Computed values

PBEsol gives Ru₂AuAl₃ intermetallic [#123] (remark: without LO-TO splitting) an ω_max(Γ) of 419 cm⁻¹. PBEsol gives half-Heusler NbRuSb an E_form of -0.4 eV/atom. rev-vdW-DF2 gives PbGe₃Si₈ [#156] a near-Fermi-level density of states (DOS, window half-width ≈ 0.4 eV) of 0.106 states/eV per atom. HISS predicts that CdZnSn2O6 [R3] (on the lattice of CoZnSn2O6) (remark: without LO-TO splitting) has an ω_max(Γ) of 729 cm⁻¹. r2SCAN+D3(BJ) gives CSe [#62] (at 1.5 GPa) a lattice parameter a of 7.629 Å, a b lattice parameter of 6.155 Å, a density of 3.332 g/cm^3, a mean nearest-neighbour (NN) spacing of 1.668 Å, a minimum first-shell distance around C of 1.668 Å and a longest C–neighbour distance in the first coordination sphere of 1.668 Å. PET-OMat-S (machine-learned potential) gives the cesium rubidium zinc telluride CsRbZnTe [#216] a volume per atom of 44 A^3/atom. CAM-B3LYP predicts that LiNi₂IO₆ [#146] has a volume per atom of 11 A^3/atom. HSE06 predicts that the zinc platinum phosphide ZnPt₅P [#123] has a volume per atom of 15 A^3/atom. MS0 predicts that the cesium strontium calcium bromide Cs₂SrCaBr₆ [#225] (remark: doubtful) has a reciprocal of the direction-averaged inverse hole effective mass of 1.659 m₀. HSE06 predicts that Pd₄Ni intermetallic [#139] has a volume per atom of 14 A^3/atom. LAK gives Ca4AlGa3O10 [Fmm2] (remark: doubtful: it includes the strain energy of another functional's geometry) an E_form of -2.8 eV/atom. SOGGA predicts that In₂BP₃ [#119] has an E_form of 0.1 eV/atom. r2SCAN predicts that phenacite-type Ge₃N₄ (+2.4% shear strain between [1-100] and [11-20]) has an elastic strain energy of 1.728 meV/atom and a shearing stress (τ) of 1.876 GPa. SCAN gives the titanium indium nitride Ti₃InN [#47] an E_form of -1.0 eV/atom. PBEsol gives Ga₂Al₂PAs₃ [#42] (+1.5% biaxial strain in the (001) plane) (remark: doubtful) a mean clamped-ion dielectric constant of 11.12 and an isotropically averaged refractive index n(λ → ∞) of 3.334. HSE06 predicts that the zirconium molybdenum carbide Zr₂Mo₂C₃ [#166] has a volume per atom of 12 A^3/atom. HSEsol predicts that shirokshinite (KNaMg₂Si₄O₁₀F₂) (-4.5% uniaxial strain along [100], other dimensions held) has a calculated lowest direct bandgap of 7.308 eV. r2SCAN predicts that Pt3Au [P4/mmm] has a volume per atom of 16 A^3/atom. Experiment gives InAs (F-43m) a volume of 27.79 Å³/atom (diffraction). GFN1-xTB (tight binding) predicts that NaCl-type InAs has a volume per atom of 20 A^3/atom. r2SCAN predicts that CrAl intermetallic [#221] (remark: not the ground state) has a net spin moment of 1.4 Bohr magnetons per atom. Experiment gives ZnP2 (phase not stated) a formation enthalpy of -101.7 kJ/mol (298 K). SCAN+rVV10 gives ZnP2 [Pna21] an E_form of -0.3 eV/atom. r2SCAN gives Ta₅Pt intermetallic [#12] (remark: without LO-TO splitting) an ω_max(Γ) of 188 cm⁻¹. HSE06+D3 gives PtN₂O₂ [#166] (+4.5% biaxial strain in the (0001) plane) a lattice parameter a of 3.262 Å, a density of 5.809 g/cm^3, a mean nearest-neighbour (NN) spacing of 1.676 Å, a minimum first-shell distance around Pt of 2.058 Å, a longest Pt–neighbour distance in the first coordination sphere of 2.058 Å and a perpendicular strain ε_⊥ along the (0001) normal of -3.096 %. rev-vdW-DF2 gives GaAl3P3Sb [P3m1] a bulk elastic modulus of 69 GPa. r2SCAN predicts that Ge₃Si₄C₇ [#160] has a calculated bandgap energy of 2.1 eV. r2SCAN predicts that the cesium rubidium sodium phosphide CsRb₃Na₂P₂ [#156] has a CBM effective mass of 0.18 m₀. MACE-MPA-0 (machine-learned potential) predicts that SnPb₂CGe₂ [#119] has a lowest q = 0 optical phonon frequency ν_opt (minus sign if imaginary) of 47.87 cm⁻¹. rigid-ion Morse (force field) predicts that ordered Sr₀.₅Ca₀.₅O [#166] (-1.5% biaxial strain in the (11-20) plane) has a volume per atom of 15 A^3/atom. MACE-MPA-0 (machine-learned potential) predicts that MnFe2Ni [R-3m] has an E_form of 0.1 eV/atom. RPA@r2SCAN gives TiMnRhSn [F-43m] an E_form of -0.5 eV/atom. HSE06 predicts that Ca2Sn4SeS5 [Cmmm] (remark: doubtful: the cell and its end members may not have kept one structure) has a mixing enthalpy with respect to I4/mmm CaSn₂S₃ and I4/mmm CaSn₂Se₃ of 13.34 meV/atom. EAM (force field) gives hcp Co [#194] (+1% uniaxial strain along [1-100]) a lowest q = 0 optical phonon frequency ν_opt (minus sign if imaginary) of 162.5 cm⁻¹.